Task: estimate the SevenNet-l3i5 (machine-learned potential) result for hexagonal molybdenum phosphide (-1.2% biaxial strain in the (0001) plane) (remark: without LO-TO splitting).
Answer: top optical phonon 371 cm-1
Experimentally, unstrained MoP (P-6m2) has a highest zone-centre phonon of 409 cm⁻¹ (single crystal, Raman at room temperature).

Q: What does PBE give for wurtzite cadmium sulfide (at 2 GPa)?
A: The computed smallest direct gap is 1.192 eV.
In the lab, CdS (P63mc) at ambient pressure shows a band gap of 2.42 eV (bulk).

Q: What does PBEsol give for CdHfO3 (cadmium hafnate) (R3c) (remark: without LO-TO splitting)?
A: The top optical phonon is 771 cm-1.

Task: estimate the PBEsol result for Mg1 Nb1 O6 Ta1 (P-42_1m) (-1.6% uniaxial strain along [001]).
Answer: lowest optical phonon at the zone centre (negative if imaginary) -46.38 cm⁻¹, mean electronic relative permittivity 5.512, long-wavelength refractive index (mean over directions) 2.348 and birefringence (extraordinary less ordinary index) 0.095

Task: estimate the PBE0@PBE result for ordered Sn0.5Si0.5O2 (Cmmm) (+0.75% biaxial strain in the (010) plane).
Answer: computed smallest direct gap 4.555 eV

Task: estimate the rev-vdW-DF2 result for ordered W0.5Mo0.5Te2 (P-6m2).
Answer: lattice constant a 3.549 Å, lattice constant c 14.11 Å, density 8.524 g/cm³, mean distance to the nearest neighbour 2.741 Å, shortest distance from W to its first shell of neighbours 2.744 Å and longest distance from W to its first shell of neighbours 2.744 Å

Task: estimate the PBE result for PbZrO3 (P4mm) (+0.75% biaxial strain in the (100) plane).
Answer: volume 15 Å³/atom
Measurements on unstrained PbZrO3 (Pbam) find a volume of 14.25 Å³/atom (300 K, diffraction).

Q: What does PBE give for SrZrO3 (strontium zirconate) (P4mm) (at 3 GPa)?
A: The lattice constant a is 4.138 Å, the lattice constant c is 4.187 Å, the density is 5.256 g/cm³, the mean distance to the nearest neighbour is 2.182 Å, the shortest distance from O to its first shell of neighbours is 2.021 Å and the longest distance from O to its first shell of neighbours is 2.165 Å.
When SrZrO3 (Pnma) at ambient pressure is measured, the density is 5.48 g/cm³.

Q: What does LDA give for tetragonal potassium niobate?
A: The computed band gap is 1.5 eV.

Task: estimate the MACE-MPA-0 (machine-learned potential) result for wurtzite HgTe (P63mc).
Answer: bulk modulus 35 GPa
Experimentally, HgTe (F-43m) has a bulk modulus of 42.3 GPa.

Task: estimate the PBE+D3(BJ) result for NaCl-type lanthanum monosulfide.
Answer: elastic constant C44 22.37 GPa, Poisson's ratio (Hill average) 0.290, longitudinal speed of sound in a polycrystal 5.006 km/s, transverse speed of sound in a polycrystal 2.722 km/s and elastic Debye temperature 311.0 K
As measured, it has a Debye temperature of 276 K (calorimetric, low-temperature specific heat).

Task: estimate the r2SCAN result for ordered Mg0.5Zn0.5HfO3 (R3).
Answer: shear modulus (Hill average) 65.90 GPa, Young's modulus (Hill average) 174.7 GPa, elastic constant C11 308.6 GPa, elastic constant C12 152.4 GPa and elastic constant C13 91.66 GPa

Q: What does CHGNet 0.3.0 (machine-learned potential) give for Mo2 Nb1 O10 V1 (P4mm) (remark: doubtful: it relaxed to a cell whose proportions differ from the given one's by over 8%)?
A: The elastic constant C44 is 18.64 GPa, the Poisson's ratio (Hill average) is 0.351, the longitudinal speed of sound in a polycrystal is 4.563 km/s, the transverse speed of sound in a polycrystal is 2.189 km/s and the elastic Debye temperature is 301.5 K.

Task: estimate the MS2 result for GaN (gallium nitride) (P6_3/mmc).
Answer: energy relative to the wurtzite structure 593.3 meV/atom

Q: What does GW (G0W0 from PBE) give for wurtzite AlSb (P63mc) (+2.4% biaxial strain in the (0001) plane)?
A: The computed band gap is 1.0 eV.
In the lab, unstrained AlSb (F-43m) shows a band gap of 1.68 eV (27 K).

Task: estimate the GW (G0W0 from PBE) result for HfSiO4 (hafnium silicate) (Cmmm) (-1.2% biaxial strain in the (100) plane).
Answer: computed band gap 3.6 eV
Experiment gives unstrained HfSiO4 (amorphous) a band gap of 6.0 eV.